With DFT (r2SCAN), we obtain for Rh4NbTa3 (space group I4/mmm) a V/N of 16 Å3/atom. With rev-vdW-DF2, we obtain for Mg2SeBr2 (space group P-3m1) a frequency of the lowest Γ-point optical mode (negative values denote imaginary frequencies) of 63.98 1/cm, a directionally averaged lattice thermal conductivity κL at 300 K of 3.542 W/(m·K), a κL (⊥ c, 300 K) of 4.865 W/(m·K), a lattice thermal conductivity κL along c at 300 K of 0.894 W/(m·K) and a κl,avg (300 K, no isotope scattering) of 3.579 W/(m·K). Calculations on hcp Fe (+2.25% shear strain between [0001] and [1-100]) with LDA (VWN) yield a computed bandgap of 0.0 eV. Experiment gives unstrained Fe (Im-3m) a band gap of 0 eV (a metal, no gap). Calculations on In2S3 (space group Imm2) with DFT (r2SCAN) yield a lattice parameter a of 3.967 Å, a unit-cell parameter b of 12.06 Å, a c lattice constant of 5.582 Å, a theoretical density of 4.051 g/cm³, a mean nearest-neighbour distance of 2.442 Å and a minimum distance from S to its nearest neighbors of 2.395 Å. When In2S3 (I41/amd) is measured, the density is 4.63 g/cm³. With DFT-LDA, we obtain for BiTeF (space group P3m1) (+1.6% uniaxial strain along [11-20]) (remark: doubtful: it relaxed to a cell whose proportions differ from the given one's by over 8%) a strain energy of 1.128 meV atom⁻¹ and a uniaxial stress σ (positive in tension) of 0.992 GPa. Calculations on SnSi5 (space group I-4m2) (at 3 GPa) with DFT (r2SCAN) yield a lattice parameter a of 3.927 Å, a c lattice constant of 16.75 Å, a theoretical density of 3.331 g/cm³, a mean nearest-neighbour distance of 2.381 Å, a minimum distance from Si to its nearest neighbors of 2.350 Å and a distance from silicon to the furthest atom in its first coordination sphere of 2.523 Å. Calculations on η-Ti3N2 (space group R-3m) (at 4.5 GPa) with DFT (r2SCAN) yield a lattice parameter a of 2.976 Å, a c lattice constant of 21.37 Å, a theoretical density of 5.214 g/cm³, a mean nearest-neighbour distance of 2.080 Å and an average Ti-site bond length (first coordination sphere) of 2.093 Å. Calculations on Al2Ti3 (space group R-3m) with WC yield an electronic DOS in a window of about ±0.2 eV centered on the Fermi energy of 0.892 states/eV per atom, a spin polarization near the Fermi level of -1.17 % and a maximum site-projected spin moment of 0.330 μ_B. With rVV10, we obtain for Sn3SSe2Te3 (space group P3m1) (remark: without LO-TO splitting) a highest-frequency Γ mode without LO–TO splitting of 212 1/cm. Calculations on CdCaSrTeO6 (space group Cm) with AM05 yield a V/N of 13 Å3/atom. Calculations on RbBrF6 (space group R-3m) (+1.5% biaxial strain in the (10-10) plane) with hybrid DFT (HSE06) yield a computed bandgap of 5.4 eV. With MACE-MPA-0 (machine-learned potential), we obtain for Au3Ta (space group Pmmn) (remark: without LO-TO splitting) a highest-frequency Γ mode without LO–TO splitting of 143 1/cm. Calculations on A15 SnMo3 with hybrid DFT (HSE06) yield a formation energy per atom of 0.1 eV atom⁻¹. Calculations on wurtzite InP (space group P6_3mc) (-4.5% biaxial strain in the (10-10) plane) with DFT (r2SCAN) yield a strain energy of 44.73 meV atom⁻¹ and an average in-plane stress (tensile positive) of -6.340 GPa. Calculations on CuAlSe2 (space group R3m) with rev-vdW-DF2 yield a computed bandgap of 0.0 eV. When CuAlSe2 (I-42d) is measured, the band gap is 2.67 eV (direct). With DFT (r2SCAN), we obtain for MoPt3Cu2 (space group P4/mmm) a V/N of 14 Å3/atom. Calculations on ScBa2O3Cl (space group P4/nmm) with DFT (r2SCAN) yield an εs of 16. With DFT (r2SCAN), we obtain for MoTa4C4 (space group I4/m) a computed bandgap of 0.0 eV. Calculations on AuCa2SrN (space group P4/mmm) with PET-OMAD-S (machine-learned potential) (remark: without LO-TO splitting) yield a highest-frequency Γ mode without LO–TO splitting of 313 1/cm. With DFT (r2SCAN), we obtain for beta-Mo2HfO8 (+3% uniaxial strain along [100], other dimensions held) a frequency of the lowest Γ-point optical mode (negative values denote imaginary frequencies) of 67.98 1/cm. Calculations on V2TaSiC4 (space group P3m1) (+2% biaxial strain in the (10-10) plane) with DFT (r2SCAN) yield a frequency of the lowest Γ-point optical mode (negative values denote imaginary frequencies) of 77.49 1/cm. Calculations on SnIrZrLi (space group F-43m) with DFT (PBEsol) yield a V/N of 17 Å3/atom. Calculations on TaNbPd (space group P4/nmm) with SG4 yield an electronic DOS in a window of about ±0.2 eV centered on the Fermi energy of 0.768 states/eV per atom. Calculations on VH4O2Cl2 (space group C2/m) with PBEsol+DMFT (remark: not the ground state) yield a max. long-lived d moment (PM state) of 2.959 μ_B and a largest instantaneous d-electron local moment of 3.033 μ_B. With hybrid DFT (HSE06), we obtain for NbRuIrCo (space group Pmmm) an electronic DOS in a window of about ±0.2 eV centered on the Fermi energy of 0.467 states/eV per atom and a ⟨vF⟩ of 5.956 10⁵ m/s. With PET-MAD-S 1.6 (machine-learned potential), we obtain for In3Pd3Pt3Sc2Zr (space group Imm2) (-1% biaxial strain in the (100) plane) (remark: without LO-TO splitting) a highest-frequency Γ mode without LO–TO splitting of 226 1/cm. Calculations on PbSrLi2Sb2 (space group P-3m1) with DFT (PBEsol) (remark: doubtful: two programs disagree under PBEsol) yield an average electron effective mass of 0.16 m0. Calculations on SnRhHfLi (space group F-43m) with DFT (PBEsol) yield an εs of 27. With optB88-vdW, we obtain for RbCl2 (space group I4/mmm) a V/N of 33 Å3/atom. Calculations on PdPt6Mg (space group Fm-3m) with DFT (r2SCAN) yield a bulk resistivity at room temperature of 10 μΩ·cm. Calculations on InRbO2 (space group R-3m) with M06-HF yield a computed lowest direct bandgap of 10.84 eV. With hybrid DFT (HSE06), we obtain for PbSnNb10 (space group C2/m) (-2.25% uniaxial strain along [100], other dimensions held) a computed bandgap of 0.0 eV.